First-principles data

Task: estimate the r2SCAN result for the (101) surface of Sn4As3Se (space group I4/mmm).
Answer: E_surf 0.39 J m⁻²

Q: What does r2SCAN+rVV10 give for KBaCu₂Sb₂ (space group P3̄m1, No. 164)?
A: The formation energy from the elements is -0.55 eV atom⁻¹.

Task: estimate the r2SCAN result for Tc2Os3C (space group P-3m1).
Answer: bulk modulus 399 GPa

Task: estimate the isotropic Eliashberg theory in r2SCAN result for Ti₂NbAg₄Au₂In (space group P4/mmm, No. 123).
Answer: superconducting transition temperature from isotropic Eliashberg theory 4.4 K

Q: What does Boltzmann equation in r2SCAN+rVV10 give for In₇Ir₉S₂₄ (space group C2/m, No. 12)?
A: The r2SCAN BTE coherent share of κ_lat at room temperature is 2.00 %, the ratio of maximum to minimum directional lattice thermal conductivity at room temperature from the Boltzmann transport equation with the r2SCAN functional is 1.28, the smallest eigenvalue of the κ_L tensor at room temperature (r2SCAN-BTE) is 8.11 W/mK, the r2SCAN Boltzmann-equation mean phonon linewidth relative to frequency at room temperature is 0.60 % and the isotropically averaged lattice contribution to the thermal conductivity at room temperature (vdW-corrected r2SCAN) is 9.4 W/mK.

Task: estimate the DD-RSH-CAM result for C₂H₄B₇N₇ (space group Pm, No. 6).
Answer: calculated energy gap 7.16 eV

Q: What does HSE06 give for CuNOF₄ (space group P1̄, No. 2)?
A: The calculated energy gap is 3.47 eV.

Task: estimate the Eliashberg theory (on r2SCAN's linear response, with PBEsol's spin-orbit correction) result for Au2Be (space group I4/mmm) (spin-orbit: if heavy).
Answer: superconducting transition temperature from isotropic Eliashberg theory 1.1 K, anisotropic Eliashberg Tc with the r2SCAN functional (incl. SOC correction, if any) 1.2 K, EPC constant λ 0.55, logarithmic moment ω_log of the Eliashberg spectral function at the r2SCAN level, after any spin-orbit correction 10.5 meV, linear specific heat coefficient γ_el (r2SCAN, incl. any SOC correction) 2.72 mJ/(mol K²) and London magnetic penetration depth of the defect-free crystal (r2SCAN plus any SOC correction) 30 nm

Task: estimate the r2SCAN result for CaSnO3 (space group Pnma).
Answer: volume 12.4 Å³/atom
In the lab, it shows a volume of 12.42 Å³/atom (diffraction).

Q: What does r2SCAN+rVV10 give for MgGa₄ (space group P3̄m1, No. 164)?
A: The formation energy from the elements is 0.07 eV atom⁻¹.

Task: estimate the r2SCAN result for Hf₂CSe MAX phase.
Answer: density 11.73 g/cc, formation energy with respect to competing phases -99 meV per atom, cohesive energy E_c 7.02 eV atom⁻¹ and D(E_F) 0.145 per eV per atom

Task: estimate the HSE06 result for LiBa₄Ge₂ON₅ (space group P1, No. 1).
Answer: calculated direct gap E_g^dir 3.07 eV